Formula, Symmetry, System, Functional, Remark, Result, measured
CrVAl, I4mm, -, MACE-MPA-0 (machine-learned potential), without LO-TO splitting, highest-frequency Γ mode without LO–TO splitting 328 cm⁻¹, -
TiCo4Al3, No. 139, at a pressure of 6 GPa, EAM (force field), -, average volume per atom 12.9 A^3/atom, -
ZrSSe, No. 186, -, r²SCAN+rVV10, -, average volume per atom 24.6 A^3/atom, -
Ni7Pd2, P-31m, -, optB88-vdW, -, total magnetic moment per atom 0.56 Bohr magnetons per atom, -
CaGa2SSe3, No. 1, -, r2SCAN, -, effective mass of electrons 0.30 mₑ, -
alpha-magnesium pyrovanadate, -, under uniaxial strain of -3% in the [010] direction, LDA, -, ΔE vs. the undeformed cell 4.814 meV per atom; applied uniaxial stress (σ > 0 for tension) -4.243 GPa, -
Zn2GeVAs4, No. 121, -, PBEsol+DMFT, not the ground state, maximum PM-phase persistent d-shell moment 1.216 Bohr magnetons; largest instantaneous d-shell moment m_inst 2.110 Bohr magnetons; ratio of the quasiparticle effective mass to the band mass 2.603, -
C2H2N2S2, No. 61, at a pressure of 1.5 GPa, r²SCAN+D3(BJ)-ATM, -, average volume per atom 12.9 A^3/atom, "C2H2N2S2 (Pbca) at ambient pressure: volume = 14.53 Å³/atom (296 K, diffraction)"
Pt4AuCu5, No. 123, -, OFR2, doubtful: it includes the strain energy of another functional's geometry, formation energy -0.13 eV/atom, -
V3O, No. 121, -, r²SCAN+D3(BJ)-ATM, -, formation energy -0.70 eV/atom, -
SnSi3CGe3, No. 156, -, rSCAN, -, electronic density of states near the Fermi level (within about 0.2 eV) 0.035 states/eV per atom, -
NaCl-type barium oxide, -, -, AM05, -, bulk modulus K 75 GPa, "bulk modulus = 66.2 GPa (halite, 298 K, isothermal, K' fixed at 5.7)"
ZnTiF6 (zinc hexafluorotitanate), No. 225, -, PET-MAD-S 1.6 (machine-learned potential), without LO-TO splitting, highest-frequency Γ mode without LO–TO splitting 660 cm⁻¹, -
V2N (divanadium nitride), No. 141, -, MACE-MPA-0 (machine-learned potential), -, Voigt–Reuss–Hill shear modulus 62.79 GPa; Hill Young's modulus E_H 170.1 GPa; C11 381.1 GPa; C12 180.8 GPa; C13 145.5 GPa; C33 189.9 GPa, -
AsFI2, Cm, -, rev-vdW-DF2, -, Voigt–Reuss–Hill shear modulus 6.93 GPa; Hill Young's modulus E_H 17.30 GPa; ν (Hill average) 0.248, -
Ag2HgPbS2Te2, C2, +2% uniaxial strain along [010], r2SCAN, -, average volume per atom 29.8 A^3/atom, -
C4H5F3O3, No. 2, at a pressure of 3 GPa, LDA, -, calculated minimum direct band gap 4.801 eV, -
Mg3Zn3Se4Te2, P3m1, -, PBEsol+D3(BJ), -, calculated bandgap energy 0.93 eV, -
C5H10N2O6, P21, at 8 GPa, HLE17, -, calculated minimum direct band gap 5.142 eV, -
TiMo2Ru3, No. 187, -, r2SCAN, -, crystallographic density D_x 10.26 g/cc; mean nearest-neighbour distance 2.692 Å; cell parameter a 2.796 Å; unit-cell parameter c 12.98 Å; avg. NN distance at the Ti site (12 neighbors) 2.738 Å, -
Cr3Pd7, C2/m, no spin, PBEsol, -, average volume per atom 13.6 A^3/atom, -
rocksalt niobium monocarbide, -, under biaxial strain of +0.8% in the (110) plane, MACE-MPA-0 (machine-learned potential), -, average volume per atom 11.5 A^3/atom, unstrained NbC (Fm-3m): volume = 11.16 Å³/atom (diffraction)
ZrTa5B6, No. 12, under biaxial strain of -1% in the (001) plane, SG4, -, calculated bandgap energy 0.00 eV, -
Pb3CdSnTe5, R3m, -0.8% biaxial strain in the (0001) plane, PBEsol, -, ΔE vs. the undeformed cell 0.852 meV per atom; mean in-plane stress (negative in compression) -0.517 GPa, -